- Ga2BSb3 in Imm2: optB88-vdW volume 26 Å³ per atom
- triclinic InGaTe<sub>2</sub>I<sub>2</sub> in P1, No. 1: rVV10 density 5.104 g/cm³, mean distance to the nearest neighbour 2.698 Å, mean distance from In to its 4 nearest neighbours 2.845 Å, mean distance from Ga to its 4 nearest neighbours 2.717 Å
- tetragonal ScZrP in P4/nmm, No. 129: TPSS volume 19 Å³ per atom
- monoclinic Na<sub>2</sub>BiInS<sub>4</sub> in P2/m, No. 10, on the lattice of Na2BiInSe4: DFT-PBEsol lowest optical phonon at the zone centre (negative if imaginary) 55.17 cm⁻¹
- hexagonal TiZr<sub>2</sub> in P6/mmm, No. 191: r²SCAN+D3(BJ)-ATM volume 21 Å³ per atom
- orthorhombic Si<sub>2</sub>Ge<sub>3</sub>C in Imm2, No. 44, -0.5% biaxial strain in the (001) plane: DFT-HSE06 (remark: doubtful) computed band gap 0.2 eV
- SrAlN in P4/nmm: DFT-PBEsol volume 18 Å³ per atom
- tetragonal Ta<sub>2</sub>CuAs<sub>4</sub> in P-4m2, No. 115: DFT (LDA) (remark: doubtful: it includes the strain energy of another functional's geometry) formation energy -0.1 eV per atom
- tetragonal Sc<sub>4</sub>GaN<sub>5</sub> in I4/m, No. 87, on the lattice of Sc4InN5: DFT-HSE06 computed smallest direct gap 2.474 eV
- monoclinic Sn<sub>3</sub>Si<sub>2</sub>Ge in Cm, No. 8: DFT-PBEsol (remark: doubtful: it relaxed to a cell whose proportions differ from the given one's by over 8%) volume 27 Å³ per atom
- Ba3SrTa2O9 in P-3m1, -1.2% biaxial strain in the (10-10) plane: PET-OMat-S (machine-learned potential) (remark: without LO-TO splitting) highest zone-center phonon 816 cm⁻¹
- monoclinic NiSi in C2/m, No. 12: HSE12s volume 12 Å³ per atom; vs observed: NiSi (Pnma): volume = 12.15 Å³/atom (diffraction)
- CaIrFeGe2 in F222: DFT-HSE06 magnetic moment 0.7 μB per atom
- tetragonal In<sub>4</sub>GaP<sub>5</sub> in I-4, No. 82, -1.5% uniaxial strain along [100]: DFT-PBEsol (remark: without LO-TO splitting) highest zone-center phonon 354 cm⁻¹
- cubic Ba<sub>2</sub>CdSeO<sub>6</sub> in Fm-3m, No. 225: DFT (LDA) longitudinal speed of sound in a polycrystal 5.755 km/s, transverse speed of sound in a polycrystal 3.158 km/s, elastic Debye temperature 445.2 K
- orthorhombic SnSi<sub>7</sub> in Pmm2, No. 25: LAK volume 22 Å³ per atom
- monoclinic HfZrPt<sub>2</sub>Se<sub>4</sub>Te<sub>4</sub> in C2/m, No. 12: DFT-HSE06 computed band gap 0.0 eV
- monoclinic Fe<sub>3</sub>Pt<sub>6</sub>MnNi<sub>2</sub> in C2/m, No. 12: MS0 (remark: not the ground state) density of states within about 0.4 eV of the Fermi level 0.649 states/eV per atom, spin polarisation near the Fermi level -41.01 %, largest spin moment on one atom 3.860 μB
- orthorhombic PdNiSi<sub>2</sub> in Pmn2<sub>1</sub>, No. 31: DFT-r2SCAN electron-phonon coupling constant λ 0.320, electrons' mean free path at 300 K 10.00 nm
- SrCaSSe in R3m: AFQMC cohesive energy 4.648 eV/atom
- cubic SrO<sub>2</sub> in Pa-3, No. 205: PET-OMat-S (machine-learned potential) volume 16 Å³ per atom; vs observed: SrO2 (I4/mmm): volume = 13.76 Å³/atom (diffraction)
- orthorhombic Cd<sub>3</sub>S<sub>2</sub>Se in Immm, No. 71, at 0.5 GPa: WC computed band gap 0.0 eV
- BeZn3Se4 in P-43m: PET-OMAD-S (machine-learned potential) formation energy -0.7 eV per atom
- triclinic V<sub>2</sub>Au in P-1, No. 2: HISS density of states within about 0.4 eV of the Fermi level 0.527 states/eV per atom